Calculated properties

Task: estimate the r²SCAN+U result for Ni4GeO6 in C2/m.
Answer: K_0 177 GPa

Q: What does DFT (r2SCAN) give for Rh2TiGa in C2/m?
A: The K_0 is 213 GPa.

Task: estimate the DFT (r2SCAN) result for TaNb3Co2Si4 in Pmm2.
Answer: K_0 222 GPa

Task: estimate the DFT (r2SCAN) result for CuGe2P3 in Cc.
Answer: K_0 90 GPa
In experiments on CuGe2P3 (alloy, F-43m), the bulk modulus is 86.7 GPa.

Q: What does r²SCAN+rVV10 give for ThFe2P2 in Pnma?
A: The K_0 is 190 GPa.

Q: What does r²SCAN+rVV10 give for Cu2Zn2Ge3I12 in P-1?
A: The K_0 is 17 GPa.

Q: What does DFT (r2SCAN) give for AuIn in P63/mmc?
A: The K_0 is 86 GPa.

Q: What does r²SCAN+rVV10 give for Zn2PdRe2TeO14 in P-31c?
A: The K_0 is 60 GPa.

Task: estimate the DFT (r2SCAN) result for CaAu in Pnma.
Answer: K_0 54 GPa

Task: estimate the r²SCAN+rVV10 result for PbSn4O10 in P42/mnm.
Answer: K_0 199 GPa

Q: What does DFT (r2SCAN) give for Na4Ga3Ge3O12(BH4) sodalite?
A: The K_0 is 53 GPa.

Task: estimate the DFT (r2SCAN) result for NiPd3Au2Al3 in I4mm.
Answer: K_0 166 GPa

Task: estimate the DFT (r2SCAN) result for tsumoite (BiTe).
Answer: K_0 24 GPa

Task: estimate the DFT (r2SCAN) result for PrRhS3 in R-3.
Answer: K_0 90 GPa

Q: What does DFT (r2SCAN) give for Cu11Au7Si2 in P4/mmm?
A: The K_0 is 159 GPa.

Task: estimate the r²SCAN+rVV10 result for Cs2Pt3In5 in R-3m.
Answer: K_0 35 GPa

Task: estimate the DFT (r2SCAN) result for Ca7Bi2S10 in P1.
Answer: K_0 50 GPa

Q: What does DFT (r2SCAN) give for NaZr3N4 in R-3m?
A: The K_0 is 157 GPa.

Task: estimate the DFT (r2SCAN) result for Mg3Mo2F12 in P-421m.
Answer: K_0 72 GPa

Q: What does DFT (r2SCAN) give for Zn2Al2S5 in P21?
A: The K_0 is 47 GPa.

Task: estimate the DFT (PBEsol) result for Cs2Rh2Cu4P5 in I4/mmm.
Answer: K_0 58 GPa

Task: estimate the r²SCAN+U result for Ca3Fe2Si3O12 in Ia-3d.
Answer: K_0 155 GPa
When it is measured, the bulk modulus is 157 GPa (andradite garnet, adiabatic).

Task: estimate the DFT (r2SCAN) result for ScPt3 in P63/mmc.
Answer: K_0 215 GPa

Q: What does DFT (r2SCAN) give for CaZnGeO4 in Pnma?
A: The K_0 is 110 GPa.